Calculated properties

| compound | space group | case | observed | method | result |
|---|---|---|---|---|---|
| zincblende AlN | - | -2% uniaxial strain parallel to [001] | unstrained AlN (P63mc): volume = 10.43 Å³/atom (diffraction) | RPBE | volume 11 Å³/atom |
| PbBi2ZrO6 | R32 | at 6 GPa | - | DFT (PBE) | electron effective mass m* 3.19 m_0 |
| CrKO<sub>2</sub> | No. 12 | - | - | DFT (PBE) | maximum zone-centre vibrational frequency of the computational cell 526.1 cm⁻¹; highest spin magnetic moment among all atomic sites 2.389 μB |
| TiGeO<sub>4</sub> | No. 113 | under biaxial strain of -2.25% in the (001) plane | - | DFT (r2SCAN) | a 4.395 angstrom; length of lattice vector c 5.984 angstrom; density ρ 5.302 g/cm^3; mean nearest-neighbour (NN) spacing 1.886 angstrom; distance from titanium to the closest atom in its first coordination shell 1.916 angstrom; distance from Ti to its farthest first-shell neighbor 1.964 angstrom |